Computed values

[B3LYP] Mo10Ag6O33 (No. 2) (remark: it relaxed far from the starting structure): cell volume per atom = 15.4 A^3/atom; vs experiment: volume 13.71 Å³/atom (diffraction)
[HSE06+D3] orthorhombic potassium thioantimonate: length of lattice vector a = 10.449 Å, cell parameter along the b axis = 11.032 Å, lattice parameter c = 7.532 Å; vs experiment: a = 10.712, b = 11.289, c = 7.705 Å (diffraction, on the paper's own axes)
[MS2] orthorhombic ZnGeN2 (Pna21): cell volume per atom = 11.3 A^3/atom; vs experiment: volume 11.40 Å³/atom (diffraction)
[B3LYP] NaYbS2 (R-3m): theoretical energy band gap = 1.84 eV; vs experiment: optical gap 2.7 eV (roughly, at an unstated temperature, by optical absorption)
[HSE06] thorium oxysulfide (ThOS) (No. 129): E_form = -3.24 eV/atom
[vdW-DF-cx] marcasite-type OsAs2: length of lattice vector a = 5.433 Å, cell parameter along the b axis = 6.204 Å, lattice parameter c = 3.017 Å; vs experiment: a = 5.406, b = 6.175, c = 2.994 Å (298 K, diffraction, on the paper's own axes)
[r2SCAN+rVV10] hexagonal PbPt: length of lattice vector a = 4.294 Å, lattice parameter c = 5.496 Å; vs experiment: a = 4.258, c = 5.467 Å (anti-NiAs type, 298 K)
[vdW-DF-cx] rutile titanium dioxide (No. 136): length of lattice vector a = 4.598 Å, lattice parameter c = 2.948 Å; vs experiment: a = 4.58, c = 2.95 Å (rutile)
[HSE06+D3] SmScO3 (Pnma) (remark: of the electrons alone, at long wavelengths): refractive index = 2.05, optical birefringence = 0.0500; vs experiment: SmScO3 (Pnma): refractive index 2.07 (film, ellipsometry at 400 nm)
[BEEF-vdW] tetradymite-type Sb2Te2Se (No. 166): E_form = -0.18 eV/atom
[PBEsol] ReB4 (P63/mmc): length of lattice vector a = 2.915 Å, lattice parameter c = 10.783 Å; vs experiment: a = 2.93, c = 10.815 Å (hexagonal, puckered boron layers linked by B2 dumbbells, 300 K, synchrotron powder XRD)
[mBJ] Cs2AgSbCl6 double perovskite (Fm-3m), on the r2SCAN+rVV10 structure: theoretical energy band gap = 2.20 eV
[vdW-DF2] indium(III) bromide (InBr3) (No. 12): E_form = -0.80 eV/atom; vs experiment: formation enthalpy -428.9 kJ/mol (298 K)
[LDA] half-Heusler titanium nickel tin (No. 216): E_form = -0.61 eV/atom
[LC-ωPBE] gamma-Ge3N4 (Fd-3m), on the r2SCAN structure: theoretical energy band gap = 8.50 eV
[MACE-MPA-0 (a learned potential that was trained on PBE), at its own relaxed structure and not DFT's] CuY (No. 221): cell volume per atom = 21.3 A^3/atom
[PBE] AuCdCsS2 (No. 67): cell volume per atom = 30.2 A^3/atom; vs experiment: volume 27.93 Å³/atom (diffraction)
[vdW-DF2] Heusler Co2FeGe (Fm-3m): E_form = 0.01 eV/atom; vs experiment: formation enthalpy -46.39 kJ/mol, or -0.1202 eV/atom (powder, 298 K, high-temperature direct synthesis calorimetry)
[revPBE] C15 Ir2Sc: length of lattice vector a = 7.432 Å; vs experiment: a = 7.348 Å (C15)
[PBE+D3] L12 CrPt3 (Pm-3m): spin moment at the Cr site = 2.67 μ_B, spin moment at the Pt site = 0.04 μ_B; vs experiment: ordered moment 2.88 μB (for Cr, polarized neutron diffraction), ordered moment 0.27 μB (Cu3Au type, for Pt, ordered state)
[r²SCAN] H-phase AlTi2C: compression modulus = 147 GPa; vs experiment: bulk modulus 139.6 GPa (300 K, resonant ultrasound spectroscopy)
[LDA] InKSe2 (No. 15): length of lattice vector a = 11.253 Å, cell parameter along the b axis = 11.254 Å, lattice parameter c = 15.286 Å, interaxial angle β = 100.26 deg
[vdW-DF-cx] hcp Hf (P63/mmc): length of lattice vector a = 3.159 Å, lattice parameter c = 4.999 Å; vs experiment: a = 3.2 Å (hexagonal)
[r2SCAN+rVV10] RbCuZrS3 (Cmcm): energy of cohesion = 4.87 eV/atom
[r2SCANh] Hg3Se2Br2 (No. 12): theoretical energy band gap = 2.43 eV; vs experiment: band gap 2.22 eV (direct)
[PBE] hexagonal iron germanide (No. 191): spin moment at the Fe site = 1.50 μ_B; vs experiment: ordered moment 1.67 μB (hexagonal, for Fe, 4.2 K)
[AM05] parascandolaite (potassium magnesium fluoride): length of lattice vector a = 4.019 Å; vs experiment: a = 3.989 Å (cubic perovskite)
[OFR2] spinel CdEr2S4: E_form = -1.81 eV/atom
[vdW-DF2] half-Heusler zirconium nickel tin: length of lattice vector a = 6.292 Å; vs experiment: a = 6.113 Å (high-resolution synchrotron powder diffraction)
[B3LYP] neodymium tetraboride (NdB4) (No. 127): length of lattice vector a = 7.255 Å, lattice parameter c = 4.145 Å; vs experiment: a = 7.217, c = 4.102 Å (tetragonal)
[AM05] MnSn2 (I4/mcm): cell volume per atom = 18.6 A^3/atom; vs experiment: volume 20.13 Å³/atom (diffraction)
[G₀W₀@r2SCAN, plus r2SCAN's shift by spin-orbit coupling] chalcopyrite CdSnP2 (I-42d), on the r2SCAN+rVV10 structure: theoretical minimum vertical gap between the valence and conduction bands = 1.16 eV; vs experiment: band gap 1.17 eV (chalcopyrite, direct, lowest interband transition A)